Simulation summary

With r2SCAN, we obtain for Sb in Pm-3m (at 0.5 GPa) an average volume per atom of 29 Å3/atom. Experimentally, Sb (Pm-3m) at ambient pressure has a volume of 31.55 Å³/atom (diffraction).